CuBr, sheet, on the lattice of CuI / PBE / calculated smallest direct gap 1.420 eV
InSbSe3, ultrathin sheet / PBEsol / calculated band gap 0.66 eV
BeCd2ZnSe4 (space group Pm, monoclinic), +1.5% biaxial strain in the (100) plane, other dimensions held / revPBE / electron effective mass 0.11 m_e
PbPSe3, ultrathin sheet / HSE06@PBE / calculated band gap 2.15 eV
chalcopyrite silver aluminium telluride / PBEsol / volume 29.9 Å³/atom [experiment: volume 29.31 Å³/atom (diffraction)]
AgInV2O6 (space group P4/mmm, tetragonal), at 4 GPa / PET-OMat-S (machine-learned potential) / volume 11.2 Å³/atom
CuInSe2, sheet, on the lattice of CuInTe2 / PBEsol+D3(BJ) / ionization potential 5.21 eV
Sr2CaTi3O9 (space group P4/mmm) / SevenNet-l3i5 (machine-learned potential) / volume 12.1 Å³/atom
Ag2CoAl (space group P3m1, trigonal), at 2.5 GPa / BLYP / volume 16.1 Å³/atom
MoSe2 (molybdenum(IV) selenide), ultrathin sheet, +2% biaxial strain in its plane / revPBE / ionization potential 5.33 eV
P (elemental phosphorus) (space group Cmce, orthorhombic), +1% biaxial strain in the (010) plane, other dimensions held / LDA / density of states within about 0.2 eV of the Fermi level 0.046 states/eV per atom / energy relative to the unstrained cell 1.537 meV/atom / mean in-plane stress, positive in tension 1.556 GPa
WMo3SeTe7 (space group P3m1, trigonal), +0.75% biaxial strain in the (0001) plane / rev-vdW-DF2 / hole mass (harmonic mean over directions) 1.203 m_e
CuAu-I AlGaAs2 / LDA / calculated smallest direct gap 0.649 eV
wurtzite ZnO (space group P63mc) / PBEsol+U / calculated band gap 1.47 eV [experiment: band gap 3.2 eV (bulk)]
Mn2P (space group P-62m), spins ferromagnetic / AM05 / density of states within about 0.2 eV of the Fermi level 0.893 states/eV per atom / spin polarisation near the Fermi level 45.28 % / largest spin moment on one atom 2.531 μB [experiment: Mn2P (hexagonal, P-62m): ordered moment 1.68 μB (for Mn, 4.2 K, Mn II site)]
CaPd2Si2 (space group I4/mmm, tetragonal) / PBEsol / lowest optical phonon at the zone centre (negative if imaginary) 118.5 cm⁻¹
Zr4Ti3N7 (space group C2/m, monoclinic), -2% biaxial strain in the (001) plane / MACE-MPA-0 (machine-learned potential) / energy relative to the unstrained cell 12.33 meV/atom / mean in-plane stress, positive in tension -9.043 GPa
cubic aluminium phosphide, +0.8% biaxial strain in the (111) plane / PBEsol / calculated band gap 1.40 eV [experiment: unstrained AlP (F-43m): band gap 2.45 eV (300 K)]
BaSrTi2O6 (BST 50/50) (space group P4mm, tetragonal) / SevenNet-0+D3(BJ) (machine-learned potential) / volume 12.5 Å³/atom
TiSi6C7 (space group R3m, rhombohedral), +1.5% uniaxial strain along [0001], other dimensions held / rSCAN / electron effective mass 1.04 m_e
Na2SiO3 (disodium metasilicate) (space group Cmc21, orthorhombic), +2.4% biaxial strain in the (010) plane, other dimensions held / PBEsol / electron effective mass 0.46 m_e
cubic strontium titanium oxide (space group Pm-3m, cubic) / RPBE (remark: doubtful) / hole mass (harmonic mean over directions) 1.147 m_e
TiTa4VC4 (space group C2/m, monoclinic), +2% biaxial strain in the (001) plane / PBE / density of states within about 0.2 eV of the Fermi level 0.285 states/eV per atom
In6Se7 (space group P21/m, monoclinic) / r2SCAN / lattice constant a 9.526 Å / lattice constant b 4.094 Å / lattice constant c 17.91 Å / density 6.011 g/cm³ / mean distance to the nearest neighbour 2.726 Å / β of the conventional cell 100.9 ° [experiment: a = 9.433, b = 4.068 Å (300 K, powder X-ray diffraction, on the paper's own axes)]